r2SCAN run on cerium zirconium oxide Ce3ZrO8 (C2/c) (remark: doubtful: it includes the strain energy of another functional's geometry) finished: energy per atom referenced to the P4/mmm structure = -11.17 meV per atom
MS2 run on Zn4S3Se (P3m1) (remark: doubtful: it includes the strain energy of another functional's geometry) finished: formation enthalpy = -0.76 eV atom⁻¹
PET-MAD-S 1.6 (machine-learned potential) run on CdZnSe2 (R3m) finished: min. optical phonon freq. at Γ (imag. as negative) = 42.70 cm-1
MACE-MPA-0 (machine-learned potential) run on MoRu (P-6m2), +1% uniaxial strain along [11-20] finished: ΔE vs. the undeformed cell = 1.042 meV per atom, uniaxial stress (+ tensile, − compressive) = 2.218 GPa
optB86b-vdW run on CdI2-type hafnium diselenide, (0001) plane strained biaxially by -3% (remark: without LO-TO splitting) finished: highest-frequency Γ mode without LO–TO splitting = 229 cm-1
SevenNet-0 (machine-learned potential) run on InAl4BN6 (P3m1) finished: min. optical phonon freq. at Γ (imag. as negative) = 15.40 cm-1
rev-vdW-DF2 run on Sn2Mo2SSe7 (P3m1), (11-20) plane strained biaxially by +0.8% finished: electronic DOS in a window of about ±0.4 eV centered on the Fermi energy = 0.389 states/eV per atom, ΔE vs. the undeformed cell = 0.677 meV per atom, ⟨σ_∥⟩ (tension positive) = 0.619 GPa
PW91 run on Fe-Ni compound Fe2Ni (P-3m1) finished: atomic volume = 11.5 Å³ per atom
PBE+D2 run on In3GaSe3S (P3m1), -3% biaxial strain in the (0001) plane finished: theoretical direct band gap = 1.016 eV
PBE run on lead titanium tin sulfide PbTi2SnS6 (P4/mmm) (remark: doubtful) finished: electronic DOS in a window of about ±0.2 eV centered on the Fermi energy = 0.260 states/eV per atom
rev-vdW-DF2 run on chromium sulfide bromide (Pmmn) finished: a-axis length = 3.522 Å, lattice parameter b = 4.708 Å, length of lattice vector c = 7.978 Å, density ρ = 4.116 g/cc, average nearest-neighbour interatomic distance = 2.422 Å, min. Cr–1NN distance = 2.380 Å; vs experimental value: a = 3.507, b = 4.748, c = 7.934 Å (orthorhombic FeOCl-type, 160 K, Pmnm setting, neutron powder diffraction, on the paper's own axes), density = 4.099 g/cm³ (single crystal, 294 K, X-ray density, single-crystal X-ray diffraction)
r²SCAN+rVV10 run on Rh-Cu compound RhCu (P-6m2) (remark: doubtful) finished: net magnetic moment μ = 0.30 μB/atom
RPBE run on GeSi3O8 (C2), (001) biaxial strain, ε_∥ = +2%, ε_⊥ = 0 finished: effective mass of electrons = 1.01 m₀
GW (G0W0@PBE) run on galena (PbS) (Fm-3m) finished: theoretical direct band gap = 0.517 eV; vs experimental value: smallest direct gap = 0.41 eV (rocksalt, 300 K, direct)
PBE run on hafnium platinum silicide HfPtSi2 (Pmn21), (100) plane strained biaxially by -1.5% finished: theoretical band gap = 0.00 eV
PBEsol run on indium vanadate (I41/a) finished: atomic volume = 10.9 Å³ per atom; vs experimental value: InVO4 (Cmcm): volume = 13.53 Å³/atom (diffraction)